Simulation summary

Within DFT-PBEsol, AuAg2In in P-6m2, hexagonal (remark: doubtful) is found to have a density of states N(E) averaged over approximately EF ± 0.2 eV of 0.309 states/eV per atom and a mean Fermi speed of 8.687 10⁵ m/s.

Within revPBE, stumpflite (PtSb) is found to have a density of states N(E) averaged over approximately EF ± 0.2 eV of 0.448 states/eV per atom and a mean Fermi speed of 7.652 10⁵ m/s.

Within DFT-PBE, CuAl2 in P4/mmm (on the lattice of IrAl2) is found to have a density of states N(E) averaged over approximately EF ± 0.2 eV of 0.340 states/eV per atom and a mean Fermi speed of 9.766 10⁵ m/s.

Within DFT (LDA), Hf2Ge in I4/mcm, tetragonal is found to have a density of states N(E) averaged over approximately EF ± 0.2 eV of 0.402 states/eV per atom.

Within DFT-PBEsol, Cu3Au-type InPt3 is found to have a density of states N(E) averaged over approximately EF ± 0.2 eV of 0.741 states/eV per atom, a mean Fermi speed of 3.963 10⁵ m/s, a direction-averaged Drude plasma frequency of 4.936 eV and a (ρλ)_avg over directions of 9.494 10⁻¹⁶ Ω m².

Within PW91, body-centered cubic titanium is found to have a density of states N(E) averaged over approximately EF ± 0.2 eV of 2.160 states/eV per atom and a mean Fermi speed of 3.080 10⁵ m/s.

TiMo2CN2 in P-6m2, hexagonal was studied in DFT-PBEsol, where its density of states N(E) averaged over approximately EF ± 0.2 eV equals 0.355 states/eV per atom, its GH equals 238.3 GPa, its modulus of elasticity (Hill average) equals 581.6 GPa, its elastic stiffness coefficient c11 equals 635.6 GPa, its elastic stiffness coefficient c12 equals 216.0 GPa and its elastic stiffness coefficient c13 equals 147.3 GPa.

CaNi2P2 in I4/mmm was studied in DFT (LDA), where its density of states N(E) averaged over approximately EF ± 0.2 eV equals 0.406 states/eV per atom.

YNi2P2 in I4/mmm, tetragonal was studied in DFT-PBEsol, where its density of states N(E) averaged over approximately EF ± 0.2 eV equals 0.298 states/eV per atom, its direction-averaged Drude plasma frequency equals 4.186 eV, its ħω_p,ab equals 4.004 eV, its ωp ∥ c equals 4.529 eV, its (ρλ)_avg over directions equals 15.39 10⁻¹⁶ Ω m² and its basal-plane ρλ equals 17.05 10⁻¹⁶ Ω m².

aluminum was studied in RPBE, where its density of states N(E) averaged over approximately EF ± 0.2 eV equals 0.411 states/eV per atom, its direction-averaged Drude plasma frequency equals 12.47 eV and its (ρλ)_avg over directions equals 5.017 10⁻¹⁶ Ω m². Experimentally, Al (Fm-3m) has a plasma energy of 15.2 eV (from fit of measured dielectric function to free-electron model, optical) and a product of resistivity and mean free path of 7.6 10⁻¹⁶ Ω m² (single crystal, by Fuchs' model, residual resistivity against thickness).

Pd2ZrSi2 in I4/mmm, tetragonal was studied in DFT (LDA), where its density of states N(E) averaged over approximately EF ± 0.2 eV equals 0.540 states/eV per atom.

ZrHfC2 in P4/mmm (on the lattice of ZrTaC2) was studied in DFT-PBEsol, where its density of states N(E) averaged over approximately EF ± 0.2 eV equals 0.138 states/eV per atom.

hcp Cd in P63/mmc was studied in DFT (LDA), where its density of states N(E) averaged over approximately EF ± 0.2 eV equals 0.221 states/eV per atom and its mean Fermi speed equals 14.10 10⁵ m/s.

Within DFT-PBE, NbAs in P63/mmc is found to have a density of states N(E) averaged over approximately EF ± 0.2 eV of 0.578 states/eV per atom and a mean Fermi speed of 2.526 10⁵ m/s.

Within DFT (LDA), ScPd3 in Pm-3m, cubic (on the lattice of YPd3) is found to have a density of states N(E) averaged over approximately EF ± 0.2 eV of 0.738 states/eV per atom, a mean Fermi speed of 3.464 10⁵ m/s, a GH of 55.09 GPa, a modulus of elasticity (Hill average) of 143.2 GPa, an elastic stiffness coefficient c11 of 168.5 GPa and an elastic stiffness coefficient c12 of 94.38 GPa.

Within PBE+D3, indium in I4/mmm, tetragonal (-1.2% uniaxial strain along [100]) is found to have a density of states N(E) averaged over approximately EF ± 0.2 eV of 0.452 states/eV per atom, a mean Fermi speed of 14.66 10⁵ m/s, a direction-averaged Drude plasma frequency of 10.47 eV and a (ρλ)_avg over directions of 7.188 10⁻¹⁶ Ω m². Experiment gives unstrained In (I4/mmm) a plasma energy of 10.9 eV (unrestricted Drude plus two-Lorentz fit).